Compound  Space group  System  Theory  Result  measured
ZnGeN2  R3m  -  LDA  lattice constant a 3.157 Å; c-axis lattice parameter 15.60 Å; theoretical density 6.142 g/cm³; average distance from each atom to its closest neighbor 1.859 Å; shortest center-to-vertex distance in the Ge coordination polyhedron 1.770 Å; longest center-to-vertex distance in the Ge coordination polyhedron 1.955 Å  -
alpha-Ga2O3  R-3c  -1.5% uniaxial strain along [1-100]  PBEsol  lattice constant a 4.957 Å; c-axis lattice parameter 13.51 Å; theoretical density 6.430 g/cm³; average distance from each atom to its closest neighbor 1.922 Å; shortest center-to-vertex distance in the O coordination polyhedron 1.920 Å; longest center-to-vertex distance in the O coordination polyhedron 2.091 Å  unstrained Ga2O3 (R-3c): a = 4.982, c = 13.433 Å (powder); unstrained Ga2O3 (α, R-3c): density = 6.44 g/cm³ (X-ray density)
intermetallic CoPdNi₂  I4/mmm  -  PBE  lattice constant a 3.649 Å; c-axis lattice parameter 7.279 Å; theoretical density 9.691 g/cm³; average distance from each atom to its closest neighbor 2.577 Å  -
intermetallic Fe₃Co₈Pd  P2/m  biaxially strained by +2% in the (010) plane  PBEsol  lattice constant a 5.102 Å; b-axis length 3.421 Å; c-axis lattice parameter 8.061 Å; theoretical density 9.273 g/cm³; average distance from each atom to its closest neighbor 2.459 Å; shortest center-to-vertex distance in the Pd coordination polyhedron 2.547 Å  -
SnSi₄C₅  I4̄m2  external pressure of 15 GPa  PBEsol  lattice constant a 3.102 Å; c-axis lattice parameter 22.05 Å; theoretical density 4.558 g/cm³; average distance from each atom to its closest neighbor 1.881 Å; shortest center-to-vertex distance in the Si coordination polyhedron 1.849 Å; longest center-to-vertex distance in the Si coordination polyhedron 1.869 Å  -
MgZn₃O₄ (magnesium zinc oxide)  Amm2  under uniaxial strain of +2.25% in the [001] direction  PBE  lattice constant a 3.268 Å; b-axis length 7.894 Å; c-axis lattice parameter 8.082 Å; theoretical density 4.531 g/cm³; average distance from each atom to its closest neighbor 1.975 Å; shortest center-to-vertex distance in the O coordination polyhedron 1.971 Å  -
Hf₃ZrN₄ (hafnium zirconium nitride)  Cmmm  -  PBE  lattice constant a 6.441 Å; b-axis length 9.099 Å; c-axis lattice parameter 3.216 Å; theoretical density 12.03 g/cm³; average distance from each atom to its closest neighbor 2.258 Å; shortest center-to-vertex distance in the N coordination polyhedron 2.241 Å  -
Li₂CaSiO₄  I4̄2m  -  PBEsol  lattice constant a 5.024 Å; c-axis lattice parameter 6.441 Å; theoretical density 2.983 g/cm³; average distance from each atom to its closest neighbor 1.814 Å; shortest center-to-vertex distance in the O coordination polyhedron 1.648 Å; longest center-to-vertex distance in the O coordination polyhedron 1.648 Å  a = 5.047, c = 6.486 Å (diffraction)